Simulation summary

[hybrid DFT (HSE06)] ordered Rb0.5Na0.5SiH3 (#8): theoretical band-gap energy = 3.32 eV
[r2SCAN+rVV10] Mn4As2Te (#119): mass per unit volume = 5.08 g cm⁻³, ΔE vs. competing phases = 37 meV per atom, atomisation energy per atom = 3.63 eV atom⁻¹
[r2SCAN+U] CoF3 (I4/mcm): ΔE vs. competing phases = 18 meV per atom
[DFT (r2SCAN)] Ti2SeBr4 (#12), bands: r2scan: frontier d-band width W = 3.90 eV, t_max (frontier d bands) = 0.499 eV, electronic dimensionality from the connectivity of the dominant hopping integrals = 1, energy spread of the frontier d-orbital levels = 1.46 eV
[DD-RSH-CAM with spin-orbit coupling] NaGeB3 (#8): theoretical band-gap energy = 2.99 eV
[DFT (PBE)] DyIr4Ge2 (#136): formation energy per atom = -0.52 eV atom⁻¹
[DFT (r2SCAN)] CsAlF3 (#225): theoretical band-gap energy = 4.31 eV
[DFT (r2SCAN)] LiB2N2 (#12): net magnetization = 0.00 μB per atom
[hybrid DFT (HSE06)] Hg3Te2I2 (#74): theoretical min. direct gap = 2.25 eV; vs expt.: Hg3Te2I2 (C2/c): band gap = 1.93 eV
[DD-r2SCANH with spin-orbit coupling] AgTaO3 (#167): offset of the lowest direct gap above the band gap computed with DD-r²SCANH = 0.02 eV
[hybrid DFT (HSE06)] PdBrCl (#148): theoretical min. direct gap = 2.38 eV
[r2SCAN+U] Mn2FeO3 (#71): net magnetization = 0.00 μB per atom
[DFT (r2SCAN)] Cs2NaGdP2 (#72): mass per unit volume = 4.10 g cm⁻³, ΔE vs. competing phases = -27 meV per atom, atomisation energy per atom = 3.07 eV atom⁻¹
[DFT (r2SCAN)] Ca2PI (#166): volume per atom = 29.8 Å^3/atom; vs expt.: volume = 29.75 Å³/atom (diffraction)
[hybrid DFT (HSE06)] Na2PdTe2 (#71): theoretical min. direct gap = 1.39 eV
[r2SCAN+U] NaFeF4 (#18): theoretical band-gap energy = 3.73 eV
[hybrid DFT (HSE06)] LiCN (#186): net magnetization = 0.00 μB per atom
[r2SCAN+U] V2OCl2 (Fddd): largest altermagnetic splitting between spin-up and spin-down bands = 0.45 eV, mean altermagnetic spin-splitting energy ⟨ΔE⟩ = 0.096 eV, energy of the lowest non-altermagnetic order relative to the lowest altermagnetic order = 29.7 meV per magnetic atom
[r2SCAN+rVV10] Rb5(ClO4)Cl4 (C2/m): formation energy per atom = -1.61 eV atom⁻¹
[DFT (PBE)] Pb2(BO3)I (#150): mass per unit volume = 6.03 g cm⁻³, ΔE vs. competing phases = -42 meV per atom, atomisation energy per atom = 4.83 eV atom⁻¹
[DFT (PBE)] UAu3Si (I4mm): formation energy per atom = -0.18 eV atom⁻¹
[DFT (r2SCAN)] HfAs (#225): volume per atom = 19.7 Å^3/atom
[DFT (r2SCAN)] LiMnGe2O6 (#15), substrate: sapphire(0001): ε_misfit (best simple match on α-Al₂O₃(0001)) = 6.4 %, minimum coincidence cell area A_min on sapphire(0001) for strain up to 2% = 196 Å²
[hybrid DFT (HSE06)] NaNiF4 (#36): formation energy per atom = -2.27 eV atom⁻¹